DFT results

Within DFT-LDA, Ba₂AgMg₄Al₃ (space group P-4m2) is found to have a volume of 26 Å³ per atom.
Bi4Ge3O12 (space group I4/mmm) was studied in rev-vdW-DF2, where its volume equals 12 Å³ per atom. In experiments on Bi4Ge3O12 (I-43d), the volume is 15.34 Å³/atom (diffraction).